Relaxed structures from a DFT study of Ir on Si's site in Si2CN4 (Aea2)

They can include metastable forms and reference structures, such as a clean host or a free molecule. Learned potentials proposed many of the starting structures, and made any amorphous part.

A periodic cell (C12IrN48Si23, charge -2, net moment 3 μB), relaxed in HSE06 with forces of up to 0.14 eV/Å left:
84
Lattice="10.9346 0 0 5.4673 -6.963 -7.2743 5.4673 6.963 -7.2743" pbc="T T T"
C 16.434 0.03 -14.344
N 19.348 -1.201 -11.937
N 13.94 -1.099 -11.854
C 19.152 -0.018 -11.915
C 13.669 0.074 -11.859
N 13.403 1.239 -11.802
N 18.932 1.157 -11.827
Si 7.729 -4.179 -9.741
Si 13.194 -4.122 -9.719
Si 15.955 -2.906 -9.689
Si 10.452 -2.804 -9.73
Si 16.955 2.757 -9.701
Si 11.477 2.879 -9.718
Si 8.715 4.126 -9.665
Si 14.245 4.145 -9.687
N 10.804 -1.15 -9.556
C 10.952 0.04 -9.551
C 16.447 -0.064 -9.458
N 16.579 1.133 -9.452
N 11.091 1.233 -9.506
N 16.309 -1.249 -9.416
N 17.145 -3.921 -9.136
N 11.686 -3.738 -8.958
N 8.955 -3.193 -8.986
N 14.414 -3.207 -8.952
N 7.533 3.109 -8.932
N 12.991 3.203 -8.95
N 15.745 3.722 -8.949
N 10.25 3.803 -8.929
Si 11.515 -4.107 -7.281
Si 8.791 -2.83 -7.307
Si 14.202 -2.757 -7.287
N 13.481 -1.194 -7.292
Si 7.725 2.797 -7.252
Si 13.149 2.818 -7.281
Si 15.937 4.073 -7.273
Si 10.425 4.175 -7.266
N 15.502 -6.069 -7.174
N 8.506 -1.152 -7.161
C 13.503 -0.004 -7.169
N 11.104 -5.743 -7.073
Ir 5.864 -4.542 -7.107
C 8.341 0.024 -7.065
C 15.945 6.752 -7.068
N 13.504 1.19 -7.012
N 10.829 5.802 -7.021
N 8.205 1.213 -6.925
N 5.474 5.624 -6.903
N 14.4 3.744 -6.555
N 13.023 -3.794 -6.52
N 7.648 -3.729 -6.507
N 10.326 -3.127 -6.532
N 15.648 -2.817 -6.463
N 6.191 3.062 -6.533
N 11.642 3.201 -6.528
N 8.898 3.851 -6.529
Si 7.653 -4.065 -4.879
Si 14.258 4.127 -4.893
Si 13.164 -4.161 -4.848
Si 10.436 -2.816 -4.841
Si 4.888 -2.707 -4.817
Si 6.068 2.817 -4.846
Si 11.508 2.835 -4.842
Si 8.782 4.225 -4.848
N 10.824 -1.186 -4.556
C 10.973 0.005 -4.617
N 11.118 1.194 -4.635
N 5.788 1.191 -4.522
C 5.444 0.047 -4.431
N 5.105 -1.091 -4.273
N 13.063 3.148 -4.165
N 11.642 -3.808 -4.097
N 6.173 -3.625 -4.08
N 8.928 -3.166 -4.081
N 7.559 3.259 -4.108
N 4.831 3.774 -4.126
N 10.288 3.819 -4.131
N 3.417 -3.22 -4.045
N 2.794 1.16 -2.294
N 8.004 1.173 -2.312
C 2.788 -0.034 -2.218
C 8.24 0.003 -2.225
N 2.79 -1.234 -2.101
N 8.455 -1.176 -2.113

A periodic cell (C12IrN48Si23, charge -2, net moment 1 μB), relaxed in HSE06 with forces of up to 0.21 eV/Å left:
84
Lattice="10.9346 0 0 5.4673 -6.963 -7.2743 5.4673 6.963 -7.2743" pbc="T T T"
C 16.449 0.014 -14.34
C 13.659 0.105 -11.956
N 13.368 1.264 -12.033
N 19.349 -1.202 -11.919
C 19.169 -0.017 -11.9
N 13.957 -1.06 -11.83
N 18.975 1.164 -11.815
Si 7.766 -4.203 -9.737
Si 13.18 -4.142 -9.713
Si 10.449 -2.811 -9.72
Si 16.948 2.722 -9.681
Si 11.476 2.853 -9.699
Si 14.225 4.118 -9.689
Si 15.972 -2.97 -9.646
Si 8.71 4.126 -9.635
N 10.843 -1.174 -9.541
C 10.982 0.015 -9.535
N 11.125 1.206 -9.49
C 16.488 -0.125 -9.412
N 16.62 1.076 -9.431
N 16.362 -1.314 -9.344
N 17.158 -4.054 -9.151
N 8.944 -3.17 -8.974
N 11.672 -3.756 -8.946
N 14.413 -3.247 -8.93
N 7.516 3.126 -8.913
N 12.979 3.189 -8.929
N 15.722 3.684 -8.949
N 10.243 3.77 -8.909
N 15.443 -5.986 -7.434
Si 11.488 -4.121 -7.269
Si 14.217 -2.835 -7.253
Si 8.782 -2.733 -7.309
Si 13.141 2.8 -7.263
Si 15.901 4.116 -7.286
Ir 5.864 -4.489 -7.152
N 13.634 -1.219 -7.193
N 8.676 -1.033 -7.237
Si 7.712 2.858 -7.228
Si 10.433 4.162 -7.249
C 15.818 6.827 -7.241
C 13.572 -0.028 -7.124
C 8.409 0.116 -7.08
N 11.084 -5.757 -7.049
N 13.492 1.169 -7.019
N 5.341 5.705 -6.984
N 10.884 5.781 -7.038
N 8.183 1.283 -6.88
N 12.989 -3.81 -6.498
N 7.52 -3.448 -6.508
N 10.291 -3.146 -6.521
N 6.183 3.156 -6.521
N 11.63 3.171 -6.506
N 14.386 3.735 -6.543
N 8.9 3.898 -6.506
N 15.64 -2.978 -6.393
Si 7.616 -4.003 -4.937
Si 14.248 4.125 -4.884
Si 13.159 -4.164 -4.826
Si 10.424 -2.842 -4.829
Si 4.885 -2.719 -4.775
Si 6.06 2.845 -4.847
Si 11.501 2.814 -4.818
Si 8.785 4.253 -4.817
C 10.974 -0.022 -4.604
N 5.755 1.211 -4.586
N 11.132 1.166 -4.622
N 10.819 -1.213 -4.543
C 5.443 0.059 -4.481
N 5.13 -1.087 -4.322
N 13.059 3.143 -4.15
N 11.627 -3.843 -4.083
N 6.156 -3.653 -4.059
N 8.915 -3.203 -4.078
N 7.548 3.285 -4.092
N 4.818 3.776 -4.113
N 10.285 3.804 -4.097
N 3.392 -3.19 -4.019
N 7.943 1.14 -2.377
C 8.204 -0.023 -2.264
N 2.895 1.163 -2.298
C 2.865 -0.029 -2.194
N 8.436 -1.198 -2.14
N 2.854 -1.223 -2.041

A periodic cell (C12IrN48Si23, charge +3), relaxed in DD-RSH-CAM with forces of up to 0.10 eV/Å left:
84
Lattice="10.9346 0 0 5.4673 -6.963 -7.2743 5.4673 6.963 -7.2743" pbc="T T T"
C 16.415 0.003 -14.322
N 13.417 1.15 -12.068
C 13.666 -0.018 -11.954
N 19.302 -1.174 -11.901
C 19.149 0.009 -11.912
N 19.011 1.193 -11.892
N 13.89 -1.175 -11.834
Si 7.792 -4.185 -9.712
Si 13.141 -4.177 -9.684
Si 10.454 -2.784 -9.691
Si 15.813 -2.751 -9.72
Si 11.461 2.82 -9.656
Si 16.968 2.804 -9.691
Si 8.733 4.148 -9.657
Si 14.21 4.147 -9.664
C 10.942 0.015 -9.459
N 16.708 1.137 -9.468
N 11.157 1.185 -9.454
N 10.728 -1.157 -9.42
C 16.48 -0.021 -9.435
N 16.246 -1.199 -9.342
N 11.66 -3.742 -8.917
N 17.163 -3.69 -8.927
N 8.937 -3.203 -8.929
N 14.398 -3.241 -8.91
N 7.503 3.224 -8.906
N 12.96 3.235 -8.919
N 15.701 3.675 -8.915
N 10.239 3.781 -8.918
N 16.115 -5.87 -7.302
Si 11.476 -4.165 -7.259
Si 14.105 -2.75 -7.29
Si 8.82 -2.723 -7.296
Si 13.109 2.836 -7.254
Si 15.852 3.96 -7.251
Ir 5.925 -4.249 -7.22
Si 7.698 2.827 -7.248
Si 10.412 4.165 -7.243
C 16.22 6.827 -7.162
N 13.788 -1.151 -7.074
C 8.226 0.026 -7.051
C 13.63 0.034 -7.084
N 13.475 1.205 -7.057
N 16.213 5.676 -7.051
N 11.127 -5.782 -7.031
N 8.383 -1.161 -7.015
N 8.06 1.195 -7.046
N 10.762 5.791 -7.022
N 12.981 -3.754 -6.493
N 7.516 -3.685 -6.497
N 10.239 -3.213 -6.494
N 15.663 -3.083 -6.453
N 6.186 3.151 -6.482
N 11.625 3.204 -6.481
N 14.361 3.738 -6.484
N 8.901 3.787 -6.495
Si 7.698 -4.172 -4.765
Si 13.15 -4.145 -4.825
Si 10.421 -2.817 -4.824
Si 6.009 2.825 -4.806
Si 11.474 2.797 -4.822
Si 8.736 4.14 -4.832
Si 14.206 4.162 -4.824
Si 4.94 -2.767 -4.719
N 5.337 -1.167 -4.573
N 10.75 -1.181 -4.621
C 5.483 0.022 -4.587
C 10.94 -0.005 -4.61
N 5.629 1.196 -4.561
N 11.131 1.172 -4.546
N 6.167 -3.783 -4.082
N 11.643 -3.773 -4.074
N 3.428 -3.175 -4.053
N 8.913 -3.219 -4.061
N 7.514 3.201 -4.065
N 12.994 3.18 -4.06
N 4.783 3.789 -4.074
N 10.249 3.768 -4.071
N 2.933 -1.15 -2.175
C 8.241 -0.009 -2.198
N 7.978 1.152 -2.194
N 8.525 -1.167 -2.149
C 2.678 -0.001 -2.122
N 2.394 1.17 -1.999

A periodic cell (C12IrN48Si23, charge +3), relaxed in DD-RSH-CAM with forces of up to 0.11 eV/Å left:
84
Lattice="10.9346 0 0 5.4673 -6.963 -7.2743 5.4673 6.963 -7.2743" pbc="T T T"
C 16.414 -0.001 -14.32
N 13.422 1.169 -12.113
C 13.664 -0.003 -11.999
N 13.883 -1.161 -11.88
N 19.309 -1.174 -11.901
C 19.147 0.008 -11.91
N 18.998 1.191 -11.886
Si 7.802 -4.194 -9.732
Si 13.151 -4.174 -9.682
Si 10.46 -2.786 -9.694
Si 15.811 -2.713 -9.737
Si 16.962 2.818 -9.693
Si 8.733 4.147 -9.653
Si 14.212 4.15 -9.655
Si 11.463 2.82 -9.65
C 10.943 0.014 -9.453
N 16.68 1.164 -9.482
N 10.733 -1.159 -9.411
N 16.244 -1.171 -9.357
C 16.461 0.007 -9.45
N 11.152 1.185 -9.45
N 17.171 -3.659 -8.972
N 11.667 -3.743 -8.917
N 8.942 -3.213 -8.933
N 14.409 -3.232 -8.908
N 7.506 3.215 -8.909
N 12.964 3.225 -8.915
N 15.704 3.692 -8.913
N 10.239 3.778 -8.917
N 16.08 -5.914 -7.258
Ir 5.864 -4.272 -7.276
Si 11.485 -4.171 -7.26
Si 14.105 -2.753 -7.288
Si 8.839 -2.734 -7.304
Si 7.697 2.812 -7.253
Si 13.116 2.833 -7.252
Si 15.862 3.953 -7.248
Si 10.411 4.161 -7.246
N 13.828 -1.151 -7.052
C 13.647 0.032 -7.068
C 16.211 6.793 -7.12
N 11.134 -5.786 -7.028
N 8.345 -1.192 -7.004
C 8.202 0 -7.047
N 8.05 1.17 -7.05
N 13.471 1.198 -7.046
N 5.295 5.642 -7.01
N 10.749 5.79 -7.02
N 12.989 -3.761 -6.494
N 7.511 -3.675 -6.488
N 10.249 -3.216 -6.494
N 6.188 3.125 -6.48
N 11.629 3.206 -6.486
N 14.368 3.73 -6.483
N 8.9 3.773 -6.499
N 15.679 -3.093 -6.441
Si 13.151 -4.146 -4.821
Si 10.421 -2.808 -4.822
Si 6.018 2.821 -4.801
Si 11.472 2.804 -4.829
Si 8.735 4.145 -4.843
Si 14.214 4.163 -4.828
Si 7.693 -4.158 -4.747
Si 4.946 -2.761 -4.7
N 5.336 -1.163 -4.568
N 10.735 -1.169 -4.626
C 5.491 0.024 -4.573
C 10.928 0.007 -4.612
N 5.648 1.196 -4.539
N 11.12 1.184 -4.548
N 6.17 -3.773 -4.067
N 11.648 -3.755 -4.075
N 3.43 -3.178 -4.051
N 8.915 -3.213 -4.053
N 7.521 3.212 -4.062
N 13 3.174 -4.077
N 4.792 3.79 -4.076
N 10.25 3.788 -4.082
N 2.922 -1.153 -2.175
C 8.245 -0.006 -2.193
N 8.005 1.161 -2.191
N 8.503 -1.169 -2.144
C 2.674 -0.003 -2.121
N 2.394 1.17 -1.999

A periodic cell (C12IrN48Si23, charge +2, net moment 1 μB), relaxed in DD-RSH-CAM with forces of up to 0.18 eV/Å left:
84
Lattice="10.9346 0 0 5.4673 -6.963 -7.2743 5.4673 6.963 -7.2743" pbc="T T T"
C 16.406 0.009 -14.341
N 13.433 1.171 -12
N 13.882 -1.166 -11.865
N 19.322 -1.169 -11.924
C 13.666 -0.001 -11.943
C 19.145 0.011 -11.93
N 18.978 1.191 -11.904
Si 7.777 -4.168 -9.72
Si 13.148 -4.169 -9.695
Si 10.455 -2.79 -9.709
Si 15.824 -2.749 -9.723
Si 11.458 2.824 -9.68
Si 16.961 2.809 -9.704
Si 14.21 4.146 -9.675
Si 8.727 4.151 -9.667
N 10.752 -1.16 -9.457
C 10.944 0.016 -9.487
C 16.456 -0.004 -9.465
N 11.137 1.19 -9.474
N 16.687 1.155 -9.487
N 16.226 -1.179 -9.388
N 11.661 -3.748 -8.933
N 17.166 -3.672 -8.949
N 8.946 -3.2 -8.949
N 14.393 -3.228 -8.923
N 7.502 3.217 -8.918
N 12.956 3.229 -8.934
N 15.698 3.682 -8.929
N 10.235 3.778 -8.931
Si 11.476 -4.155 -7.272
Si 8.806 -2.759 -7.307
Si 14.115 -2.754 -7.298
Si 7.699 2.811 -7.262
Si 13.106 2.836 -7.269
Si 15.861 3.961 -7.263
Si 10.402 4.167 -7.259
N 16.081 -5.92 -7.224
Ir 5.9 -4.277 -7.208
N 13.775 -1.151 -7.086
C 8.238 0.01 -7.077
C 13.61 0.031 -7.096
N 8.086 1.185 -7.066
N 13.443 1.202 -7.068
C 16.209 6.791 -7.133
N 11.126 -5.777 -7.047
N 8.385 -1.175 -7.047
N 5.295 5.635 -7.02
N 10.744 5.798 -7.043
N 12.979 -3.757 -6.509
N 7.545 -3.718 -6.514
N 10.25 -3.201 -6.509
N 15.651 -3.067 -6.463
N 6.185 3.119 -6.495
N 11.624 3.22 -6.496
N 14.364 3.724 -6.496
N 8.895 3.786 -6.506
Si 7.694 -4.145 -4.794
Si 13.146 -4.141 -4.841
Si 10.418 -2.806 -4.84
Si 6.016 2.815 -4.815
Si 11.475 2.813 -4.836
Si 8.737 4.152 -4.843
Si 14.211 4.161 -4.84
Si 4.93 -2.762 -4.743
N 10.746 -1.169 -4.627
C 5.477 0.023 -4.566
C 10.941 0.007 -4.628
N 11.138 1.183 -4.581
N 5.304 -1.158 -4.55
N 5.648 1.195 -4.535
N 6.164 -3.765 -4.096
N 11.643 -3.758 -4.087
N 3.424 -3.183 -4.061
N 8.913 -3.201 -4.072
N 7.519 3.209 -4.078
N 12.993 3.191 -4.078
N 4.789 3.784 -4.094
N 10.247 3.773 -4.082
N 2.923 -1.156 -2.186
N 8.488 -1.172 -2.157
C 2.689 0.002 -2.156
C 8.24 -0.006 -2.206
N 8.009 1.162 -2.205
N 2.426 1.174 -2.061

A periodic cell (C12IrN48Si23, charge -2, net moment 1 μB), relaxed in DD-RSH-CAM with forces of up to 0.34 eV/Å left:
84
Lattice="10.9346 0 0 5.4673 -6.963 -7.2743 5.4673 6.963 -7.2743" pbc="T T T"
C 16.421 0.026 -14.342
C 13.642 0.096 -11.954
N 13.383 1.257 -12.005
N 19.354 -1.178 -11.945
N 13.904 -1.071 -11.865
C 19.161 -0.002 -11.923
N 18.954 1.17 -11.844
Si 7.724 -4.152 -9.712
Si 13.165 -4.141 -9.685
Si 10.437 -2.803 -9.695
Si 16.946 2.76 -9.671
Si 11.471 2.859 -9.678
Si 14.221 4.133 -9.661
Si 15.929 -2.913 -9.645
Si 8.714 4.145 -9.629
N 10.806 -1.155 -9.538
C 10.97 0.024 -9.532
N 16.666 1.109 -9.455
N 11.136 1.205 -9.492
N 16.23 -1.236 -9.4
C 16.446 -0.069 -9.447
N 17.147 -3.911 -9.113
N 11.663 -3.74 -8.922
N 8.943 -3.176 -8.94
N 14.396 -3.246 -8.91
N 7.496 3.188 -8.89
N 12.966 3.218 -8.905
N 15.705 3.677 -8.917
N 10.229 3.759 -8.888
N 15.492 -6.025 -7.453
Si 8.78 -2.743 -7.275
Si 15.886 4.093 -7.258
C 15.841 6.792 -7.257
Si 11.483 -4.112 -7.249
Si 14.208 -2.825 -7.238
N 13.655 -1.201 -7.187
N 8.654 -1.045 -7.206
Si 13.122 2.804 -7.246
Si 7.695 2.855 -7.221
Si 10.415 4.171 -7.236
N 11.096 -5.755 -7.053
Ir 5.904 -4.52 -7.133
C 13.555 -0.021 -7.126
C 8.378 0.1 -7.097
N 13.437 1.167 -7.035
N 8.135 1.261 -6.95
N 5.324 5.673 -6.975
N 10.813 5.805 -7.044
N 12.975 -3.78 -6.476
N 7.548 -3.474 -6.456
N 10.287 -3.148 -6.493
N 6.178 3.154 -6.491
N 11.626 3.211 -6.482
N 14.378 3.708 -6.512
N 8.894 3.862 -6.486
N 15.617 -3.015 -6.381
Si 7.643 -4.005 -4.889
Si 14.237 4.138 -4.865
Si 13.16 -4.147 -4.811
Si 10.425 -2.815 -4.812
Si 4.896 -2.737 -4.774
Si 6.038 2.84 -4.822
Si 11.484 2.842 -4.801
Si 8.753 4.241 -4.81
N 10.788 -1.172 -4.567
C 10.959 0.01 -4.609
N 5.722 1.208 -4.577
N 11.13 1.189 -4.616
C 5.444 0.052 -4.496
N 5.164 -1.097 -4.364
N 11.639 -3.792 -4.061
N 13.032 3.188 -4.125
N 7.526 3.275 -4.067
N 4.801 3.778 -4.086
N 10.251 3.812 -4.084
N 6.169 -3.656 -4.037
N 3.411 -3.2 -4
N 8.928 -3.192 -4.044
N 7.923 1.141 -2.343
N 2.755 1.181 -2.276
C 2.822 -0.002 -2.201
C 8.202 -0.011 -2.244
N 2.903 -1.189 -2.085
N 8.451 -1.177 -2.138

A periodic cell (C12IrN48Si23, charge -3), relaxed in DD-RSH-CAM with forces of up to 0.11 eV/Å left:
84
Lattice="10.9346 0 0 5.4673 -6.963 -7.2743 5.4673 6.963 -7.2743" pbc="T T T"
C 16.404 0.036 -14.358
C 10.851 0.059 -14.368
N 13.953 -1.134 -11.878
N 19.392 -1.131 -11.875
C 13.664 0.029 -11.867
C 19.121 0.031 -11.885
N 13.395 1.184 -11.789
N 18.797 1.175 -11.798
Si 7.706 -4.177 -9.705
Si 13.176 -4.106 -9.678
Si 10.421 -2.798 -9.69
Si 16.921 2.793 -9.682
Si 11.47 2.872 -9.701
Si 8.713 4.128 -9.66
Si 14.218 4.153 -9.701
Si 15.955 -2.915 -9.622
N 16.302 -1.227 -9.471
N 10.76 -1.141 -9.501
C 10.951 0.036 -9.51
C 16.439 -0.047 -9.49
N 16.573 1.146 -9.477
N 11.139 1.213 -9.474
N 17.149 -3.92 -9.027
N 11.664 -3.724 -8.927
N 8.936 -3.204 -8.945
N 14.392 -3.18 -8.924
N 7.497 3.162 -8.91
N 12.965 3.255 -8.924
N 15.7 3.738 -8.936
N 10.228 3.766 -8.902
Si 11.487 -4.095 -7.254
Si 8.698 -2.873 -7.268
N 13.556 -1.126 -7.26
Si 13.18 2.887 -7.257
Si 15.961 4.261 -7.285
Ir 5.83 -4.984 -7.223
Si 14.215 -2.741 -7.245
C 13.546 0.056 -7.162
Si 7.676 2.813 -7.237
Si 10.413 4.167 -7.249
N 5.64 5.77 -7.211
N 11.121 -5.751 -7.073
N 8.423 -1.176 -7.101
C 8.232 -0.006 -7.072
N 10.753 5.819 -7.059
N 8.059 1.18 -7.005
N 13.517 1.251 -7.037
N 15.387 -6.128 -6.667
N 7.567 -3.828 -6.532
N 12.975 -3.731 -6.488
N 10.262 -3.153 -6.517
N 15.642 -2.831 -6.461
N 6.173 3.174 -6.503
N 11.663 3.253 -6.496
N 8.916 3.776 -6.489
N 14.411 3.847 -6.529
Si 7.608 -4.127 -4.906
Si 14.247 4.191 -4.86
Si 13.135 -4.129 -4.827
Si 10.382 -2.809 -4.839
Si 4.897 -2.735 -4.845
Si 6.029 2.842 -4.838
Si 11.513 2.851 -4.823
Si 8.772 4.181 -4.816
C 10.952 0.017 -4.653
N 11.199 1.183 -4.672
N 10.702 -1.149 -4.607
N 5.727 1.207 -4.571
C 5.451 0.047 -4.473
N 5.185 -1.102 -4.32
N 6.155 -3.671 -4.068
N 11.621 -3.733 -4.069
N 8.885 -3.208 -4.087
N 7.526 3.249 -4.071
N 13.033 3.228 -4.117
N 4.808 3.795 -4.087
N 10.264 3.763 -4.068
N 3.421 -3.222 -4.032
N 2.767 1.158 -2.392
C 2.809 -0.023 -2.268
N 8 1.192 -2.256
N 8.434 -1.152 -2.205
C 8.227 0.023 -2.237
N 2.885 -1.21 -2.137

A periodic cell (C12IrN48Si23, charge -4, net moment 1 μB), relaxed in DD-RSH-CAM with forces of up to 0.12 eV/Å left:
84
Lattice="10.9346 0 0 5.4673 -6.963 -7.2743 5.4673 6.963 -7.2743" pbc="T T T"
C 16.397 0.051 -14.353
C 21.559 -0.007 -14.172
N 20.698 0.592 -13.354
C 19.711 0.213 -12.421
N 19.578 -1.044 -12.094
N 13.889 -1.135 -11.895
C 13.649 0.039 -11.853
N 18.977 1.161 -11.914
N 13.42 1.2 -11.75
Si 7.642 -4.134 -9.687
Si 13.15 -4.109 -9.689
Si 10.385 -2.801 -9.694
Si 16.954 2.773 -9.705
Si 11.471 2.867 -9.701
Si 14.238 4.141 -9.685
Si 8.725 4.156 -9.679
Si 15.935 -2.926 -9.636
N 16.299 -1.238 -9.471
N 10.744 -1.143 -9.486
C 16.466 -0.062 -9.492
C 10.929 0.034 -9.505
N 16.61 1.131 -9.458
N 11.128 1.213 -9.469
N 17.059 -3.981 -9.019
N 14.359 -3.164 -8.955
N 11.641 -3.724 -8.939
N 8.904 -3.194 -8.921
N 7.515 3.181 -8.922
N 12.969 3.244 -8.925
N 15.72 3.707 -8.937
N 10.239 3.782 -8.908
Si 11.493 -4.079 -7.259
Si 14.214 -2.769 -7.268
Si 7.688 2.823 -7.253
Si 13.155 2.865 -7.255
Si 10.408 4.184 -7.252
Si 15.917 4.191 -7.273
Si 8.707 -2.871 -7.231
N 13.625 -1.143 -7.249
C 13.539 0.034 -7.157
N 5.453 5.753 -7.181
N 11.114 -5.738 -7.085
Ir 5.323 -5.017 -7.067
N 8.427 -1.163 -7.076
C 8.249 0.008 -7.071
N 10.735 5.835 -7.053
N 8.089 1.198 -7.02
N 13.429 1.22 -7.036
N 7.602 -3.805 -6.477
N 12.975 -3.714 -6.515
N 10.292 -3.123 -6.511
N 15.656 -2.915 -6.488
N 6.189 3.18 -6.505
N 11.648 3.264 -6.497
N 14.409 3.742 -6.53
N 8.907 3.796 -6.498
Si 13.21 -4.205 -4.858
Si 7.649 -4.102 -4.881
Si 4.915 -2.759 -4.86
Si 14.257 4.312 -4.891
Si 10.437 -2.809 -4.827
Si 6.013 2.851 -4.836
Si 11.525 2.889 -4.812
Si 8.757 4.188 -4.824
N 11.211 1.206 -4.663
N 10.767 -1.141 -4.593
C 10.991 0.034 -4.641
N 5.733 1.204 -4.613
C 5.471 0.041 -4.54
N 5.218 -1.113 -4.414
N 11.667 -3.77 -4.088
N 6.175 -3.666 -4.06
N 3.431 -3.169 -4.05
N 8.932 -3.195 -4.064
N 7.523 3.236 -4.085
N 13.024 3.313 -4.099
N 4.793 3.771 -4.076
N 10.246 3.779 -4.086
N 2.713 1.187 -2.371
C 2.791 0.008 -2.254
N 8.44 -1.159 -2.19
C 8.221 0.014 -2.228
N 7.979 1.182 -2.246
N 2.904 -1.179 -2.123

A periodic cell (C12IrN48Si23, charge -5), relaxed in DD-RSH-CAM with forces of up to 0.13 eV/Å left:
84
Lattice="10.9346 0 0 5.4673 -6.963 -7.2743 5.4673 6.963 -7.2743" pbc="T T T"
C 16.399 0.05 -14.373
C 10.705 -0.028 -13.836
N 20.5 0.508 -13.346
C 19.59 0.169 -12.396
N 19.433 -1.086 -12.003
N 13.839 -1.144 -11.932
N 18.835 1.125 -11.88
C 13.658 0.035 -11.831
N 13.501 1.2 -11.659
Si 7.688 -4.118 -9.785
Si 13.182 -4.095 -9.697
Si 15.953 -2.866 -9.702
Si 10.414 -2.785 -9.72
Si 16.944 2.824 -9.719
Si 11.495 2.894 -9.68
Si 8.725 4.15 -9.681
Si 14.24 4.155 -9.712
N 16.197 -1.155 -9.512
N 10.77 -1.124 -9.501
C 16.388 0.015 -9.511
C 10.946 0.055 -9.521
N 11.137 1.234 -9.476
N 16.536 1.206 -9.441
N 17.137 -3.843 -9.224
N 11.671 -3.703 -8.954
N 8.941 -3.213 -8.962
N 14.402 -3.172 -8.959
N 15.75 3.812 -8.953
N 7.515 3.177 -8.931
N 13 3.242 -8.916
N 10.241 3.791 -8.905
Si 11.508 -4.075 -7.278
Si 8.68 -2.928 -7.274
Si 14.272 -2.798 -7.263
Si 7.686 2.79 -7.273
Si 13.177 2.862 -7.251
Si 10.411 4.18 -7.252
Si 15.947 4.228 -7.261
N 13.706 -1.151 -7.232
C 13.587 0.024 -7.151
N 11.125 -5.741 -7.138
N 8.387 -1.212 -7.107
C 8.232 -0.037 -7.105
N 8.096 1.158 -7.058
N 13.442 1.209 -7.041
N 5.536 5.748 -6.96
N 10.72 5.837 -7.048
N 14.433 3.759 -6.562
Ir 5.479 -5.087 -6.483
N 7.575 -3.883 -6.519
N 12.99 -3.715 -6.526
N 10.269 -3.154 -6.535
N 15.7 -2.925 -6.459
N 6.189 3.131 -6.525
N 11.657 3.259 -6.515
N 8.901 3.775 -6.525
Si 7.584 -4.168 -4.904
Si 13.195 -4.233 -4.859
Si 10.407 -2.814 -4.853
Si 8.749 4.192 -4.863
Si 14.269 4.308 -4.92
Si 4.909 -2.782 -4.834
Si 6.027 2.838 -4.847
Si 11.537 2.897 -4.818
N 10.729 -1.131 -4.656
C 10.947 0.045 -4.678
N 11.156 1.221 -4.678
N 5.75 1.199 -4.576
C 5.446 0.041 -4.517
N 5.152 -1.101 -4.402
N 13.1 3.223 -4.211
N 10.252 3.838 -4.15
N 11.66 -3.729 -4.101
N 8.913 -3.201 -4.092
N 7.542 3.227 -4.098
N 4.826 3.79 -4.102
N 6.219 -3.566 -3.996
N 3.426 -3.202 -4.043
N 2.723 1.179 -2.401
C 2.793 0.003 -2.277
N 8.41 -1.15 -2.216
C 8.217 0.026 -2.237
N 7.996 1.198 -2.244
N 2.888 -1.188 -2.134

A periodic cell (C12IrN48Si23, charge +1, net moment 2 μB), relaxed in DD-RSH-CAM with forces of up to 0.12 eV/Å left:
84
Lattice="10.9346 0 0 5.4673 -6.963 -7.2743 5.4673 6.963 -7.2743" pbc="T T T"
C 16.415 0.013 -14.337
C 13.662 0.021 -11.959
N 13.417 1.19 -12.036
N 19.311 -1.194 -11.926
N 13.89 -1.142 -11.862
C 19.145 -0.012 -11.925
N 18.983 1.169 -11.887
Si 7.75 -4.153 -9.688
Si 13.148 -4.16 -9.695
Si 10.446 -2.796 -9.703
Si 15.846 -2.777 -9.691
Si 11.471 2.83 -9.684
Si 16.962 2.813 -9.683
Si 14.213 4.141 -9.67
Si 8.746 4.163 -9.671
N 10.781 -1.162 -9.484
C 10.953 0.017 -9.505
C 16.446 -0.001 -9.457
N 11.126 1.194 -9.487
N 16.7 1.16 -9.453
N 16.197 -1.169 -9.411
N 17.152 -3.715 -8.962
N 11.659 -3.744 -8.929
N 8.939 -3.177 -8.938
N 14.388 -3.237 -8.919
N 7.507 3.249 -8.916
N 12.969 3.208 -8.925
N 15.7 3.699 -8.92
N 10.25 3.781 -8.923
N 15.805 -5.927 -7.425
Si 11.475 -4.144 -7.264
Si 14.165 -2.819 -7.27
Si 8.807 -2.733 -7.284
Si 13.112 2.792 -7.262
Si 7.699 2.853 -7.257
Si 15.854 4.016 -7.254
Si 10.422 4.166 -7.252
Ir 5.953 -4.396 -7.234
C 15.993 6.82 -7.221
N 8.479 -1.111 -7.076
C 13.624 -0.023 -7.078
C 8.286 0.064 -7.08
N 13.416 1.147 -7.07
N 11.101 -5.769 -7.044
N 13.826 -1.197 -7.047
N 8.1 1.235 -7.043
N 16.155 5.673 -6.996
N 10.79 5.795 -7.038
N 12.976 -3.781 -6.496
N 7.556 -3.635 -6.496
N 10.27 -3.175 -6.497
N 15.66 -3.164 -6.455
N 6.184 3.157 -6.495
N 11.628 3.197 -6.487
N 14.364 3.68 -6.487
N 8.908 3.814 -6.5
Si 13.157 -4.157 -4.829
Si 7.706 -4.108 -4.824
Si 4.943 -2.787 -4.788
Si 10.438 -2.81 -4.824
Si 6.024 2.818 -4.822
Si 11.47 2.813 -4.821
Si 14.209 4.132 -4.837
Si 8.748 4.177 -4.833
N 5.294 -1.162 -4.586
N 10.768 -1.173 -4.591
C 5.483 0.015 -4.6
C 10.946 0.005 -4.605
N 5.667 1.189 -4.567
N 11.127 1.183 -4.569
N 11.654 -3.772 -4.071
N 6.186 -3.747 -4.087
N 3.437 -3.19 -4.06
N 8.933 -3.2 -4.062
N 7.525 3.226 -4.08
N 12.992 3.174 -4.066
N 4.787 3.77 -4.089
N 10.253 3.784 -4.074
N 8.455 -1.177 -2.163
N 2.954 -1.137 -2.199
C 8.212 -0.01 -2.226
N 7.971 1.155 -2.248
C 2.713 0.019 -2.127
N 2.452 1.189 -1.994
